Computed values

We ran LDA on a freestanding sheet of monoclinic calcium cadmium iodide (CaCdI₄) (C2/m, no. 12) (number of layers: 1) (remark: doubtful) and found that its mh* (harmonic average over directions) is 0.881 m_0. We ran HSE06 on a (001)-oriented surface of cubic magnesium titanium oxide (MgTi₄O₈) (F4̄3m, no. 216) (slab thickness = 4.2 Å) and found that its calculated bandgap is 0.0 eV. When the (100) surface of YRh2Zn4 (P42/mnm) (14.7 Å film) is calculated with PBEsol, the surface energy γ is 1.7 J m-2. We ran vdW-DF-cx on orthorhombic Mn₂Co₃PtNi₂ intermetallic (Cmmm, no. 65) and found that its electronic DOS in a window of about ±0.4 eV centered on the Fermi energy is 1.530 states/eV per atom, its spin polarization near the Fermi level is -3.71 % and its largest single-site spin moment (m_max) is 3.022 Bohr magnetons. We ran AM05 on HfMn6Sn6 (P6/mmm) and found that its net magnetic moment μ is 1.0 μB per atom. We ran LC-ωPBE on monoclinic tantalum niobium sulfide (TaNbS₅) (C2, no. 5) (remark: doubtful: it includes the strain energy of another functional's geometry) and found that its mixing energy relative to Ta₂S₅ and Nb₂S₅ in the C2/c structure is 1.595 meV atom⁻¹. When a monoclinic IrSiTe(100) slab (P2₁/c, no. 14) (slab thickness = 5.8 Å) is calculated with HSE06, the surface energy γ is 0.9 J m-2. When the (100) surface of ScZrTaO6 (P42nm) (9.6 Å film) is calculated with HSE06, the calculated bandgap is 5.2 eV. We ran r2SCAN on a sheet of MnPdTe2 (R3m) (2 layers) and found that its net magnetic moment μ is 1.0 μB per atom. When CsSr2O6I (R3) is calculated with PBEsol (remark: doubtful), the mh* (harmonic average over directions) is 4.170 m_0. When the Sc_{Nb} defect in rhombohedral tantalum niobium carbide (TaNb₂C₂) (R3̄m, no. 166) (1 out of 14) is calculated with HSE06, the substitutional energy is -0.2 eV. We ran r2SCAN on a neutral Cu interstitial in Y2MnSe4 (Fd-3m) (28-atom cell) (remark: doubtful: the moment doesn't fit the electron count, so bands are partly filled on this k-mesh) and found that its total magnetic moment per cell is 19.82 Bohr magnetons and its largest single-site spin moment (m_max) is 4.477 Bohr magnetons. We ran PBEsol on monoclinic ordered In₀.₁₂₅Ga₀.₆₂₅Al₀.₂₅As (C2, no. 5) and found that its mh* (harmonic average over directions) is 0.104 m_0 and its mixing energy relative to In₃AlAs₄ and Ga₃AlAs₄ in the I4̄2m structure is 6.377 meV atom⁻¹. When orthorhombic NbRh intermetallic (Pmma, no. 51) is calculated with LDA, the electronic DOS in a window of about ±0.4 eV centered on the Fermi energy is 0.898 states/eV per atom. We ran AM05 on SrAgBi (F-43m) and found that its atomic volume is 30 Å³ per atom. Experiment gives SrAgBi (P63/mmc) a volume of 29.10 Å³/atom (diffraction). We ran r2SCAN on the B_{Si} defect (site 5 of 8) in triclinic ordered Si₀.₅Ge₀.₁₈₇₅Sn₀.₃₁₂₅ (P1, no. 1) (1 out of 16) and found that its unit cell dimension a is 4.050 Å, its b-axis lattice constant is 9.180 Å, its cell length c is 10.81 Å, its average distance from the dopant site to its 4 nearest neighbors is 2.107 Å and its lattice volume change on a per-atom basis is -2.882 %. When a (100)-oriented surface of tetragonal rubidium manganese selenide (RbMnSe₂) (I4̄m2, no. 119) (slab thickness = 5.9 Å) is calculated with r2SCAN, the work function is 4.0 eV. We ran HSE06 on the W_{Mo} defect in tetragonal MoPd₆Al intermetallic (P4/mmm, no. 123) (1 out of 4) and found that its electronic DOS in a window of about ±0.4 eV centered on the Fermi energy is 0.281 states/eV per atom, its spin polarization near the Fermi level is 44.17 %, its total magnetic moment per cell is 5.712 Bohr magnetons and its largest single-site spin moment (m_max) is 1.684 Bohr magnetons. When a (100)-oriented surface of tetragonal calcium nickel silver germanide (CaNiAgGe) (P4/nmm, no. 129) (slab thickness = 9.8 Å) is calculated with MS1, the work function is 3.3 eV. When cubic NbCo₄Au intermetallic (F4̄3m, no. 216) is calculated with r2SCAN+rVV10, the electronic DOS in a window of about ±0.4 eV centered on the Fermi energy is 0.995 states/eV per atom, the spin polarization near the Fermi level is -52.78 % and the largest single-site spin moment (m_max) is 1.815 Bohr magnetons. When the Cd_{Ga} defect (next to 12 Fe and 2 Ga) in orthorhombic Fe₁₃Ga₃ intermetallic (Amm2, no. 38) (1 out of 6) is calculated with SOGGA (remark: doubtful: it includes the strain energy of another functional's geometry), the substitutional energy is 2.0 eV. We ran r2SCAN on Ir substituting for Ga in zinc-blende GaAs (F-43m) (1 in 16) and found that its total magnetic moment per cell is 2 Bohr magnetons and its largest single-site spin moment (m_max) is 0.851 Bohr magnetons. When the Sb_{Se} defect (next to 3 Pt) in trigonal Sn₃PtS₆Se₂ (P3m1, no. 156) (1 out of 6) is calculated with r2SCAN+D3(BJ), the substitutional energy is 1.0 eV. When cubic potassium hafnium tantalum oxide (K₂HfTaO₆) (Fm3̄m, no. 225) is calculated with rev-vdW-DF2, the electronic DOS in a window of about ±0.4 eV centered on the Fermi energy is 0.452 states/eV per atom. When Cl substituting for O (4-fold site) in CaSc2MoO6 (R3) (1 in 24) is calculated with HISS, the calculated largest eigenvalue gap in the neighborhood of the Fermi level is 2.744 eV, the calculated energy separation between the highest filled and lowest empty states is 2.744 eV, the total magnetic moment per cell is 9 Bohr magnetons and the largest single-site spin moment (m_max) is 1.930 Bohr magnetons. When a (110)-oriented surface of tetragonal FeCo₂Ni intermetallic (P4mm, no. 99) (slab thickness = 7.0 Å) is calculated with HISS, the electronic DOS in a window of about ±0.2 eV centered on the Fermi energy is 0.138 states/eV per atom, the spin polarization near the Fermi level is 40.91 % and the largest single-site spin moment (m_max) is 3.361 Bohr magnetons. When orthorhombic Co₄Pd₃ intermetallic (Immm, no. 71) is calculated with PBEsol, the atomic volume is 12 Å³ per atom. When a cubic K₂LaO₆At(110) slab (Fm3̄m, no. 225) (slab thickness = 9.2 Å) is calculated with TASK, the valence band maximum below the vacuum level is 5.5 eV. When a (101̄0)-oriented surface of hexagonal Hf₂RuAl₃ intermetallic (P6₃/mmc, no. 194) (slab thickness = 4.5 Å) is calculated with r2SCAN, the electronic DOS in a window of about ±0.2 eV centered on the Fermi energy is 0.994 states/eV per atom. When the neutral Al_{Sc} defect (site 2 of 2) in monoclinic yttrium scandium aluminum nitride (YSc₄AlN₆) (C2/m, no. 12) (36-atom supercell) is calculated with DD-r2SCANH (remark: doubtful: the cells may differ in a second way, such as a distortion that only some of them made, so their differences needn't come from the stated change), the calculated largest eigenvalue gap in the neighborhood of the Fermi level is 1.509 eV and the calculated energy separation between the highest filled and lowest empty states is 1.509 eV. When a neutral Ga vacancy in Sc5Ga2Te (Fmmm) (32-atom cell) is calculated with HISS, the electronic DOS in a window of about ±0.4 eV centered on the Fermi energy is 0.767 states/eV per atom. We ran PBEsol on a trigonal Y₃As₂Bi(101̄0) slab (P3̄m1, no. 164) (slab thickness = 7.2 Å) and found that its surface energy γ is 1.6 J m-2.